First-principles data

* TaNbAsP (space group Imm2, #44), (100) surface, film 5.0 angstroms in thickness: DFT-PBE work function 4.7 eV
* AgCd, (11-20) slab, approximately 8 Å thick, with Zn on the outermost Ag sites: revPBE (remark: doubtful) electronic DOS in a window of about ±0.2 eV centered on the Fermi energy 0.324 states/eV per atom
* Li4AgCuBi2 (space group R3m, #160): PET-OMat-S (machine-learned potential) modulus of rigidity (Hill average) 14.51 GPa, VRH Young's modulus 38.99 GPa, elastic stiffness constant C11 75.45 GPa, elastic stiffness constant C12 29.20 GPa, elastic stiffness constant C13 18.83 GPa, elastic stiffness constant C33 88.92 GPa
* IrNiGaBi (space group Pmn21), (010) surface, 10.5 Å film: DFT-r2SCAN average distance from each atom to its closest neighbor 2.491 angstrom, height difference between the highest and lowest nuclei in the film 8.394 angstrom, shortest interatomic contact 2.386 angstrom
* Fe2As (space group P4/nmm), (001) surface, 11.6 Å film: DFT-r2SCAN (remark: doubtful: it includes the strain energy of another functional's geometry) surface energy 0.5 J m⁻²
* SrAg2 (space group Imma, #74): PET-OMAD-S (machine-learned potential) volume per atom 24 Å³/atom; vs experiment: volume = 25.57 Å³/atom (diffraction)
* FeAl (space group Pm-3m): DFT-r2SCAN electronic DOS in a window of about ±0.2 eV centered on the Fermi energy 1.018 states/eV per atom, Fermi-surface average of vF 3.205 10⁵ m/s, spin polarization P close to the Fermi level -81.94 %, maximum spin magnetic moment on a single atom 0.860 μ_B; vs experiment: ordered moment = 0 μB (for Fe)
* FeCu3 (space group P4/mmm, #123): SevenNet-l3i5 (machine-learned potential) compression modulus 186 GPa